DFT results

Within r2SCAN meta-GGA, ordered W₀.₅Mo₁.₅N₃ (Cmcm) is found to have a calculated density of 8.61 g/cm³, a formation energy ΔE_cp relative to the most competing phases of 25 meV atom⁻¹, a cohesive energy of 5.87 eV atom⁻¹ and a D(E_F) of 0.05 per eV per atom.
Sb2SeS2 (Pnma) was studied in HSE06+D3, where its calculated band gap E_g equals 1.41 eV. In experiments on Sb2SeS2 (alloy, Pnma), the band gap is 1.42 eV (film, optical transmission).
Within r2SCAN meta-GGA, Ba₂S₅Y₂ (Pnma) is found to have a net spin moment of 0.00 μB per atom.
O₁₈Sr₅V₆ (Cmmm) (no spin) was studied in r2SCAN meta-GGA, where its calculated band gap E_g equals 0.00 eV.